DFT results

| compound | space group | case | method | atomic volume [Å³/atom] | lab value |
|---|---|---|---|---|---|
| W2NbRu2Cu | P4mm | - | HSE06 | 15 | - |
| NiSnF6 | R-3 | -3% uniaxial strain along [0001] | PBEsol | 13 | unstrained NiSnF6 (R-3): volume = 13.18 Å³/atom (diffraction) |